Computed values

Zr$_{5}$Pb$_{3}$ (space group P6$_{3}$/mcm) / vdW-DF-cx / volume per atom: 23.0 A^3/atom; vs expt.: volume 23.04 Å³/atom (diffraction)
K3NaSn3Se8 (space group P4/nbm) / DFT (PBE) / ΔE$_{f}$: -0.78 eV atom⁻¹
gamma-Ni$_{2}$SiO$_{4}$ / vdW-DF2 / C33: 289 GPa / C44: 84.2 GPa / C66: 84.2 GPa; vs expt.: C44 106 GPa (single crystal, 293 K, Brillouin spectroscopy)
Rb3Sb2Br9 (space group P-3m1) / r²SCAN+D4 / volume per atom: 36.5 A^3/atom; vs expt.: volume 37.89 Å³/atom (diffraction)